In the lab, C10H10Cl4N2Pt (C2/m) at ambient pressure shows a volume of 11.74 Å³/atom (173 K, diffraction). MACE-MPA-0+D3(BJ) (machine-learned potential) gives C$_{10}$H$_{10}$Cl$_{4}$N$_{2}$Pt in C2/m (pressure: 2 GPa) a volume of 10.8 Å³ per atom.

r2SCAN+D3(BJ) gives HBr3 in P21/m a calculated band gap of 1.36 eV.